Simulation summary

monoclinic SeTe4Zn5(010) [Cm], 6.4 Å slab by HSE06 hybrid DFT -> ionization energy 5.83 eV
orthorhombic Au3Ba2Ga4Ge [C222], Si_Ga (site 2 of 3), 1 in every 12 substituted by r2SCAN+SOC -> density of states within about 0.4 eV of the Fermi level 0.443 states/eV per atom
LuBiO3 [R3c], (11-20) surface, 11.8 Å film by HSE06 hybrid DFT -> electron affinity 2.75 eV
monoclinic CaCu6Mg6 [C2/m], V_Mg^{0} (site 3 of 3), 26-atom supercell, elemental reference states by PET-OMat-S (machine-learned potential) -> defect formation energy 0.93 eV
hexagonal CoGa3Sc3Sn2 [P-62m] by MACE-MPA-0 (machine-learned potential) -> energy of formation -0.52 eV/atom
LaAlGe (lanthanum aluminum germanide), film, in (110) orientation,, roughly 8 Å in thickness, outermost Al sites occupied by Zn by DFT (PBEsol) -> mean distance to the nearest neighbour 2.667 Å, height between the outermost atoms 6.045 Å, distance from a replaced site to the nearest atom of the rest of the film 2.485 Å
rock-salt CdS [Fm-3m] by r2SCAN+rVV10 -> volume 20.1 Å³/atom; vs experimental value: CdS (F-43m): volume 24.81 Å³/atom (diffraction)
CuFeI4 [C2], Cd substituting for Fe, 1 in 6 by r2SCAN meta-GGA -> net spin moment of the cell 4 μB, largest spin moment on one atom 3.714 μB
NbNiPt [Pmmn] by optB88-vdW -> theoretical band gap 0.00 eV
Pt2Ta, film, in (001) orientation,, approximately 10 Å thick by DFT (PBEsol) -> density of states within about 0.2 eV of the Fermi level 0.579 states/eV per atom
tetragonal GeRuSi(001) [P4/nmm], 10.7 Å slab by r2SCAN-L (remark: doubtful) -> work function 4.63 eV
cubic Al12Ni(001) [Im-3], 11.2 Å slab by r2SCAN meta-GGA -> surface energy 1.01 J/m2
CaNi2RuO6 [R3], neutral Ni vacancy (site 2 of 2), 40-atom cell, from the pure elements by r2SCAN+rVV10 -> defect formation energy 2.11 eV
Sr3MgP [Pm-3m], Sb substituting for P, 1 in 8 by AM05 -> density of states within about 0.4 eV of the Fermi level 0.902 states/eV per atom
trigonal CrO8RbS2 [P-3], N_O (4-fold site), 1 in every 24 substituted by DFT-LDA (remark: doubtful) -> net spin moment of the cell 8 μB, largest spin moment on one atom 2.865 μB
orthorhombic Ga2GeO5 [Pnnm], P_O (site 2 of 4), 1 in every 20 substituted by MACE-MPA-0+D3(BJ) (machine-learned potential) -> substitution energy 5.15 eV
trigonal Br2ClCs3(10-10) [P-3m1], 17.4 Å slab by PBEsol+D3(BJ) (remark: doubtful: it includes the strain energy of another functional's geometry) -> surface energy 0.36 J/m2
monoclinic CsPdRbSe2 [C2/m] by vdW-DF-cx (remark: doubtful: it includes the strain energy of another functional's geometry) -> energy of formation -0.91 eV/atom
tetragonal IrRuSi2Sr [I-4m2] by MVS -> theoretical band gap 0.00 eV
delafossite copper aluminum oxide [R-3m], Be_Al, 1 in every 7 substituted by DFT (PBEsol) -> net spin moment of the cell 1 μB, largest spin moment on one atom 0.121 μB
tetragonal Cu2Ti3(110) [I4/mmm], 8.7 Å slab by BEEF-vdW -> density of states within about 0.2 eV of the Fermi level 1.053 states/eV per atom
LiO6Si2Ti pyroxene(110), 12.6 Å slab by DFT (PBEsol) -> largest spin moment on one atom 0.749 μB
monoclinic NaN3 (sodium azide) [C2/m] by B3LYP -> theoretical band gap 5.64 eV
melilite-type Be2O7SiY2, Be_Si^{0}, supercell size: 48 atoms by r2SCAN+D3(BJ) -> theoretical widest gap near the Fermi level 5.421 eV, theoretical gap between filled and empty levels 0.000 eV